First-principles data

AlPtCa (space group P-62m, No. 189); HSE06 hybrid DFT; volume 19.8 A^3/atom [measured: AlPtCa (Pnma): volume 19.82 Å³/atom (293 K, diffraction)]
Cu3Au-type SnNi$_3$; r2SCAN+SOC; volume 12.5 A^3/atom [measured: volume 13.03 Å³/atom (diffraction)]
NbAlO$_4$ (space group I4$_1$md, No. 109); PBEsol0+SOC; volume 10.1 A^3/atom
Zn$_3$SSe$_2$ (space group Cmc2$_1$, No. 36); SOGGA11; volume 22.9 A^3/atom
ordered BaHf$_{0.5}$Zr$_{0.5}$Au$_2$Ga$_2$ (space group Imm2, No. 44); BEEF-vdW; volume 23.7 A^3/atom
ordered Ge$_{0.5}$Sn$_{2.5}$C (space group Pmm2, No. 25); GGA-PBEsol; volume 22.4 A^3/atom
ordered Cd$_{0.4}$Zn$_{0.6}$S$_{0.2}$Se$_{0.8}$ (space group R3m, No. 160), -3% (11-20) biaxial strain; Stillinger-Weber (force field); volume 23.2 A^3/atom
AgAuTe2 (space group C2/m); GGA-PBEsol; volume 25.4 A^3/atom
ordered CsBa$_{0.5}$Sr$_{0.5}$Bi (space group P-4m2, No. 115); r2SCAN meta-GGA; volume 53.2 A^3/atom
AgNi$_4$ (space group R-3m, No. 166); GGA-PBEsol; volume 11.7 A^3/atom
CaBiS3 (space group C2/m); HISS+SOC; volume 27.3 A^3/atom
Ta2CrIr (space group P4/mmm), at 4 GPa; HSE06 hybrid DFT; volume 15.0 A^3/atom